Computed values

Task: estimate the PBE result for AuCo4GaS8 (space group #216) (at 4 GPa).
Answer: a-axis lattice constant 9.585 Å, density 5.725 g/cm3, avg. NN distance r_NN 2.250 Å, distance from gold to the closest atom in its first coordination shell 2.385 Å, distance from Au to its farthest first-shell neighbor 2.385 Å and volume change -3.331 %

Task: estimate the PBEsol result for Mo6Cu7 (space group #166).
Answer: a-axis lattice constant 4.774 Å, c 25.73 Å, density 10.01 g/cm3, avg. NN distance r_NN 2.464 Å, distance from molybdenum to the closest atom in its first coordination shell 2.354 Å and distance from Mo to its farthest first-shell neighbor 2.999 Å

Q: What does PBEsol give for PtNi2GeSi2 (space group Pmm2) (at 8 GPa)?
A: The a-axis lattice constant is 3.158 Å, the b is 3.271 Å, the c is 14.39 Å, the density is 9.854 g/cm3, the avg. NN distance r_NN is 2.300 Å and the distance from silicon to the closest atom in its first coordination shell is 2.226 Å.

Task: estimate the PBE result for RuCoNi2Al4 (space group #166) (-1.6% biaxial strain in the (0001) plane).
Answer: a-axis lattice constant 4.055 Å, c 20.45 Å, density 6.592 g/cm3, avg. NN distance r_NN 2.481 Å, distance from ruthenium to the closest atom in its first coordination shell 2.512 Å and distance from Ru to its farthest first-shell neighbor 2.593 Å

Q: What does PBEsol give for Ti4In2CN (space group #164) (-1.5% uniaxial strain along [11-20])?
A: The a-axis lattice constant is 3.090 Å, the c is 13.93 Å, the density is 6.509 g/cm3, the avg. NN distance r_NN is 2.302 Å, the distance from indium to the closest atom in its first coordination shell is 2.969 Å and the distance from In to its farthest first-shell neighbor is 3.090 Å.

Experiment gives unstrained CuI (marshite, F-43m) a density of 5.63 g/cm³. Experiment gives unstrained CuI (wurtzite, P63mc) a = 4.31 Å (298 K).
Q: What does PBE give for wurtzite CuI (space group P63mc) (-0.8% uniaxial strain along [0001])?
A: The a-axis lattice constant is 4.297 Å, the c is 7.002 Å, the density is 5.649 g/cm3, the avg. NN distance r_NN is 2.625 Å, the distance from iodine to the closest atom in its first coordination shell is 2.625 Å and the distance from I to its farthest first-shell neighbor is 2.631 Å.

Task: estimate the PBE result for TiMo2Co2Si3 (space group #63) (at 6 GPa).
Answer: a-axis lattice constant 3.483 Å, b 9.858 Å, c 12.06 Å, density 7.089 g/cm3, avg. NN distance r_NN 2.328 Å and distance from molybdenum to the closest atom in its first coordination shell 2.535 Å

When unstrained WS2 (C7, P63/mmc) is measured, a = 3.16, c = 12.3 Å. When unstrained WS2 (P63/mmc) is measured, the density is 7.4 g/cm³.
Q: What does PBE+D3(BJ) give for WS2 (space group P63/mmc) (+1.2% biaxial strain in the (0001) plane)?
A: The a-axis lattice constant is 3.191 Å, the c is 12.08 Å, the density is 7.733 g/cm3, the avg. NN distance r_NN is 2.415 Å, the distance from sulfur to the closest atom in its first coordination shell is 2.415 Å and the distance from S to its farthest first-shell neighbor is 2.415 Å.

Q: What does PBE give for Sc6Cr8Rh7Ga8 (space group #225)?
A: The a-axis lattice constant is 12.26 Å.

Q: What does PBEsol give for Sr2Cu2SiGe (space group #25)?
A: The a-axis lattice constant is 4.110 Å, the b is 4.607 Å, the c is 7.120 Å, the density is 4.964 g/cm3, the avg. NN distance r_NN is 2.663 Å and the distance from strontium to the closest atom in its first coordination shell is 3.267 Å.

Q: What does PBE+D3(BJ) give for MoVS4 (space group P-6m2) (-2.4% biaxial strain in the (0001) plane)?
A: The a-axis lattice constant is 3.069 Å, the c is 11.93 Å, the density is 4.694 g/cm3, the avg. NN distance r_NN is 2.352 Å, the distance from sulfur to the closest atom in its first coordination shell is 2.322 Å and the distance from S to its farthest first-shell neighbor is 2.382 Å.

Q: What does PBEsol give for CuAgAl2Se4 (space group #82) (-1% biaxial strain in the (001) plane)?
A: The a-axis lattice constant is 5.665 Å, the c is 11.26 Å, the density is 4.978 g/cm3, the avg. NN distance r_NN is 2.427 Å, the distance from copper to the closest atom in its first coordination shell is 2.406 Å and the distance from Cu to its farthest first-shell neighbor is 2.406 Å.

Task: estimate the PBE result for Sc4AlN5 (space group R-3m) (+2% biaxial strain in the (0001) plane).
Answer: a-axis lattice constant 3.205 Å, c 38.02 Å, density 4.078 g/cm3, avg. NN distance r_NN 2.234 Å, distance from scandium to the closest atom in its first coordination shell 2.260 Å and distance from Sc to its farthest first-shell neighbor 2.265 Å

Task: estimate the PBEsol result for Mn2NiO3 (space group #164) (-1.6% uniaxial strain along [0001]).
Answer: a-axis lattice constant 3.085 Å, c 7.003 Å, density 6.229 g/cm3, avg. NN distance r_NN 2.102 Å, distance from oxygen to the closest atom in its first coordination shell 2.074 Å and distance from O to its farthest first-shell neighbor 2.187 Å

In experiments on FeGe (hexagonal B35 (CoSn-type) kagome, undistorted 1x1x1, P6/mmm), a = 4.995, c = 4.053 Å (single crystal, 300 K, single-crystal X-ray diffraction).
Task: estimate the PBEsol result for hexagonal FeGe (space group #191) (spins ferromagnetic).
Answer: a-axis lattice constant 4.896 Å, c 3.987 Å, density 7.732 g/cm3 and avg. NN distance r_NN 2.444 Å

Experimentally, unstrained MoN (hexagonal) has a density of 9.18 g/cm³ (theoretical (full) density).
Task: estimate the PBE result for NiAs-type MoN (-1% uniaxial strain along [1-100]).
Answer: a-axis lattice constant 2.839 Å, c 5.691 Å, density 9.136 g/cm3, avg. NN distance r_NN 2.172 Å, distance from molybdenum to the closest atom in its first coordination shell 2.172 Å and distance from Mo to its farthest first-shell neighbor 2.175 Å